Benchmark for Rb3Nb6SBr17 (C2/c)

Volume: lab: 28.09 Å³/atom (diffraction) | calculated: r2SCAN+rVV10 27.84 Å³/atom